{"formula": "ThSi2-type YSi2", "case": "under biaxial strain of +0.5% in the (110) plane", "xc": "MN12-SX", "DOS within ~0.2 eV of EF [states/eV per atom]": 0.316}
{"formula": "FeGa", "sg": "Pm-3m", "xc": "r²SCAN", "DOS within ~0.2 eV of EF [states/eV per atom]": 0.985, "mean Fermi velocity ⟨vF⟩ [10⁵ m/s]": 3.649, "spin polarization around the Fermi energy [%]": -72.66, "largest local magnetic moment (spin contribution) [μ_B]": 2.417}
{"formula": "hexagonal close-packed Ni", "xc": "WC", "DOS within ~0.2 eV of EF [states/eV per atom]": 1.968, "mean Fermi velocity ⟨vF⟩ [10⁵ m/s]": 2.169, "spin polarization around the Fermi energy [%]": -82.56, "largest local magnetic moment (spin contribution) [μ_B]": 0.661, "experimental value": "Ni (Fm-3m): ordered moment 0.6 μB (for Ni, reduced to saturation at 0 K)"}
{"formula": "Ta2Zn2C", "sg": "R-3m", "case": "cell parameters taken from Ta2Au2C", "xc": "r²SCAN", "DOS within ~0.2 eV of EF [states/eV per atom]": 0.444, "elastic stiffness constant C11 [GPa]": 188.9, "elastic stiffness constant C12 [GPa]": 89.30, "elastic stiffness constant C13 [GPa]": 54.85, "elastic stiffness constant C33 [GPa]": 153.9, "elastic stiffness constant C44 [GPa]": -3.31}
{"formula": "NbPtS2Se2", "sg": "Pm", "xc": "r²SCAN+D3(BJ)", "DOS within ~0.2 eV of EF [states/eV per atom]": 0.504}
{"formula": "TaCo4Al5", "sg": "P4/mmm", "case": "-0.5% biaxial strain in the (001) plane", "xc": "AM05", "DOS within ~0.2 eV of EF [states/eV per atom]": 0.485}
{"formula": "Zr4C2PO", "sg": "R-3m", "xc": "GGA-PBEsol", "DOS within ~0.2 eV of EF [states/eV per atom]": 0.336}
{"formula": "γ′-Co4N", "case": "under biaxial strain of +0.75% in the (001) plane", "xc": "r²SCAN", "DOS within ~0.2 eV of EF [states/eV per atom]": 0.994, "spin polarization around the Fermi energy [%]": -80.45, "largest local magnetic moment (spin contribution) [μ_B]": 2.091, "elastic strain energy [meV per atom]": 1.517, "mean in-plane stress (negative in compression) [GPa]": 3.367, "experimental value": "Co4N (Pm-3m): ordered moment 1.48 μB (film, for Co, 300 K, XMCD)"}
{"formula": "Ag2PdSn", "sg": "P21/m", "case": "+3% shear, axes [010] and [100]", "xc": "r²SCAN", "DOS within ~0.2 eV of EF [states/eV per atom]": 0.333, "elastic strain energy [meV per atom]": 0.476, "shear component of the stress tensor [GPa]": 0.309}
{"formula": "B27-TiB", "case": "uniaxial [100] strain of +4.5%", "xc": "r²SCAN", "DOS within ~0.2 eV of EF [states/eV per atom]": 0.466, "elastic strain energy [meV per atom]": 25.25, "uniaxial stress (+ tensile, − compressive) [GPa]": 16.67}
{"formula": "SrRh2SiGe", "sg": "I4mm", "xc": "WC", "DOS within ~0.2 eV of EF [states/eV per atom]": 0.311}
{"formula": "HfNiAgAl", "sg": "F-43m", "case": "cell parameters taken from TiNiAgAl", "xc": "GGA-PBEsol", "DOS within ~0.2 eV of EF [states/eV per atom]": 0.378, "mean Fermi velocity ⟨vF⟩ [10⁵ m/s]": 3.073, "largest local magnetic moment (spin contribution) [μ_B]": 0.000}
{"formula": "Ni3In", "sg": "Pm-3m", "case": "+4.5% shear, axes [001] and [110]", "xc": "optB86b-vdW", "DOS within ~0.2 eV of EF [states/eV per atom]": 1.045, "mean Fermi velocity ⟨vF⟩ [10⁵ m/s]": 2.294, "spin polarization around the Fermi energy [%]": -47.35, "largest local magnetic moment (spin contribution) [μ_B]": 0.249, "elastic strain energy [meV per atom]": 7.873, "shear component of the stress tensor [GPa]": 4.394}
{"formula": "Ta3Cr5", "sg": "Cmmm", "xc": "GGA-PBEsol", "DOS within ~0.2 eV of EF [states/eV per atom]": 0.688}
{"formula": "Hf6CoSe2", "sg": "P-62m", "case": "uniaxial strain ∥ [1-100]: +2.4%, transverse dimensions constant", "xc": "rVV10", "DOS within ~0.2 eV of EF [states/eV per atom]": 0.585, "elastic strain energy [meV per atom]": 6.501, "uniaxial stress (+ tensile, − compressive) [GPa]": 4.352}
{"formula": "Ba2Pt2Au2BiAsP2", "sg": "P4mm", "xc": "TPSS", "remark": "doubtful", "DOS within ~0.2 eV of EF [states/eV per atom]": 0.315}